First-principles data

According to DFT (LDA), CaF2 (Fm-3m) has an average volume per atom of 12.7 Å³/atom. Experimentally, it has a volume of 13.59 Å³/atom (298 K, diffraction). At the MACE-MPA-0 (machine-learned potential) level, Sc$_3$C$_2$F (#164) shows an average volume per atom of 12.9 Å³/atom. According to DFT (PBEsol), Pt$_3$Au intermetallic (#221) has an average volume per atom of 15.4 Å³/atom. At the EAM (force field) level, PtNiCu$_2$ intermetallic (#8) shows an average volume per atom of 11.7 Å³/atom. According to PBE+D3(BJ), ordered GaSe$_{0.5}$S$_{0.5}$ (#156) has an average volume per atom of 23.1 Å³/atom. According to PET-OMat-S (machine-learned potential), PdNiGe2 (Pmn21) has an average volume per atom of 15.2 Å³/atom. According to DFT (PBEsol), ordered PbSe$_{0.5}$S$_{0.5}$ (#123) has an average volume per atom of 27.1 Å³/atom. According to r²SCAN+D3(BJ), Hf2ZrS2Se2Te2 (C2) has an average volume per atom of 27.0 Å³/atom. According to DFT (PBEsol), BaSrSnTiO$_6$ (#47) has an average volume per atom of 13.0 Å³/atom. At the non-SCC DFTB (tight binding) level, Si$_2$CN$_4$ (#41) shows an average volume per atom of 11.8 Å³/atom. According to PET-OMat-S (machine-learned potential), Hf2ZrW2N5 (Imm2) has an average volume per atom of 11.2 Å³/atom. At the DFT (PBEsol) level, LiSbTe$_2$ (#113) shows an average volume per atom of 28.8 Å³/atom. At the PET-OMat-S (machine-learned potential) level, lead germanide (PbGe$_5$) (#4) shows an average volume per atom of 24.1 Å³/atom. According to DFT (PBEsol), GaAl$_4$As$_2$P$_3$ (#1) has an average volume per atom of 21.3 Å³/atom. According to PET-OMAD-S (machine-learned potential), Ga$_2$AlInAs$_3$Sb (#25) has an average volume per atom of 25.4 Å³/atom. According to DFT (PBEsol), cesium hafnium sulfide (Cs$_2$HfS$_3$) (#11) has an average volume per atom of 28.5 Å³/atom. According to r²SCAN+rVV10, AlInS3 (R3c) has an average volume per atom of 19.3 Å³/atom. According to DFT (PBEsol), Y$_2$In$_2$Al$_3$GaO$_{12}$ (#146) has an average volume per atom of 11.0 Å³/atom. At the DFT (r2SCAN) level, magnesium cadmium titanium oxide (MgCdTi$_2$O$_6$) (#146) shows an average volume per atom of 10.9 Å³/atom. According to PBE+D3(BJ), NiPS3 (C2/m) (remark: not the ground state) has an average volume per atom of 17.8 Å³/atom. According to DFT (LDA), Pb3Sn2Se5 (C2/m) has an average volume per atom of 26.5 Å³/atom. According to DFT (PBE), lonsdaleite-type elemental tin has an average volume per atom of 36.7 Å³/atom. When Sn (I41/amd) is measured, the volume is 27.05 Å³/atom (diffraction). At the PET-OMat-S (machine-learned potential) level, WAl5 (P6322) shows an average volume per atom of 15.4 Å³/atom. According to PET-MAD-S 1.6+D3(BJ) (machine-learned potential), orthorhombic Mg3CdSSeTe2 (Pmm2) has an average volume per atom of 28.8 Å³/atom. At the GFN1-xTB (tight binding) level, LiAg3I4 (P-43m) shows an average volume per atom of 34.5 Å³/atom. According to RPBE, Ta$_3$Si$_3$C$_5$ (#8) has an average volume per atom of 10.9 Å³/atom. According to DFT (PBE), zinc-blende Sn$_{0.5}$Ge$_{0.5}$ has an average volume per atom of 30.0 Å³/atom. At the DFT (LDA) level, BiSbTe3 (P21/m) shows an average volume per atom of 32.4 Å³/atom. According to PET-OMat-S (machine-learned potential), marcasite FeTe2 (Pnnm) has an average volume per atom of 21.3 Å³/atom. Measurements on FeTe2 (Pnnm) find a volume of 21.44 Å³/atom (diffraction). According to DFT (PBEsol), GaAlNAs (#156) has an average volume per atom of 16.5 Å³/atom. At the PET-OMat-S (machine-learned potential) level, iron cobalt nickel boride (Fe$_2$CoNiB$_2$) (#42) shows an average volume per atom of 8.8 Å³/atom. At the EAM (force field) level, PtAu intermetallic (#123) shows an average volume per atom of 17.0 Å³/atom.